r2SCAN+rVV10 gives Mo2Nb2Se5Te3 in Pm (-1.6% uniaxial deformation along [001]) a volume per atom of 23.1 Å^3/atom. vdW-DF-cx predicts that GaN2Y in P3m1 has a volume per atom of 14.7 Å^3/atom. MACE-MPA-0 (machine-learned potential) predicts that AuNiSn8 in C222 has a volume per atom of 24.7 Å^3/atom. r2SCAN gives MgCdHg3ZnTe6 in P1 (+1.2% uniaxial strain along [010]) a volume per atom of 34.1 Å^3/atom. PET-OMat-S (machine-learned potential) predicts that NiSi4Ti2Zr in Pm has a volume per atom of 15.0 Å^3/atom. vdW-DF-C09 gives Ge4S5Zn in I4/mmm a volume per atom of 19.1 Å^3/atom. PET-MAD-S 1.6+D3(BJ) (machine-learned potential) predicts that Se (selenium) in P3_121 (+2% (0001) biaxial strain) (remark: doubtful: it relaxed to a cell whose proportions differ from the given one's by over 8%) has a volume per atom of 28.6 Å^3/atom. When unstrained Se (P3121) is measured, the volume is 27.26 Å³/atom (diffraction). AM05 predicts that ordered Hf0.25Ti0.75 in Pmmm has a volume per atom of 17.9 Å^3/atom. PBE+D3(BJ) predicts that AuO2Tl in R-3m has a volume per atom of 14.8 Å^3/atom. PBE gives ordered Ge0.5Si2.5N4 in I-4 (+2.25% (100) biaxial strain) a volume per atom of 10.3 Å^3/atom. revPBE predicts that Cu3SSe3Ta in R3m has a volume per atom of 24.1 Å^3/atom. CHGNet 0.3.0 (machine-learned potential) predicts that AgIn6Ni5 in Pmmm has a volume per atom of 18.3 Å^3/atom. PW91 predicts that GeO4Ti in Cmmm (+2% (100) biaxial strain) has a volume per atom of 10.6 Å^3/atom. PBE gives Al2GaIn2Sb5 in Cm a volume per atom of 32.5 Å^3/atom. PET-OMAD-S+D3(BJ) (machine-learned potential) predicts that Mo2SSe2Te in P3m1 has a volume per atom of 19.0 Å^3/atom. rev-vdW-DF2 predicts that Mo2SSeTe2 in P3m1 has a volume per atom of 22.2 Å^3/atom. PET-MAD-S 1.6 (machine-learned potential) predicts that K3W4S12 in Im-3m (at 8 GPa) has a volume per atom of 20.9 Å^3/atom. MACE-MPA-0 (machine-learned potential) predicts that Co3Ge2SiTi3 in P-62c has a volume per atom of 13.5 Å^3/atom. LDA predicts that InSb (indium antimonide) in P4/nmm has a volume per atom of 26.6 Å^3/atom. As measured, InSb (F-43m) has a volume of 33.98 Å³/atom (diffraction). PBE+U gives Ca4Ni2O7 in Cmce a volume per atom of 12.4 Å^3/atom. PBE gives Cl6Rb2W in Fm-3m a volume per atom of 29.5 Å^3/atom. Measurements on Cl6Rb2W (Fm-3m) find a volume of 27.42 Å³/atom (293 K, diffraction). LDA predicts that LaCo5 in Cccm (-3.6% uniaxial strain along [010]) has a volume per atom of 13.1 Å^3/atom. In experiments on unstrained LaCo5 (P6/mmm), the volume is 14.96 Å³/atom (diffraction). PBEsol gives TaMo in Pm-3m a volume per atom of 16.3 Å^3/atom. RPBE gives Zn2SeTe in P3m1 a volume per atom of 27.7 Å^3/atom.